SnO, two-dimensional (2D) nanosheet, uniaxial strain of +0.5% parallel to the shortest primitive vector by r2SCAN => calculated minimum direct band gap 3.652 eV
Cd2Zn2S3Se [P3m1], +1.2% uniaxial deformation along [1-100] by r2SCAN => calculated minimum direct band gap 1.211 eV
YAlO3 [Pnma] by LDA => calculated minimum direct band gap 5.660 eV
ordered W0.5Mo0.5S2 [C2/m], under 3 GPa pressure by HSEsol => calculated minimum direct band gap 2.034 eV; vs expt.: W0.5Mo0.5S2 (alloy, 2H, P63/mmc) at ambient pressure: smallest direct gap = 1.94 eV (80 K, reflectance spectroscopy)
wurtzite Si0.5Ge0.5 by HSE06 => calculated minimum direct band gap 1.033 eV
BiScO3 [Pm-3m] by HSE06 => calculated minimum direct band gap 2.168 eV
ordered Hf0.5Zr0.5O2 [Cmmm], +2% uniaxial deformation along [001] by GW (G₀W₀@PBEsol) => calculated minimum direct band gap 5.236 eV
InGaZnO4 [R3m] by mBJ => calculated minimum direct band gap 2.868 eV; vs expt.: InGaZnO4 (R-3m): band gap = 3.27 eV (powder, optical gap)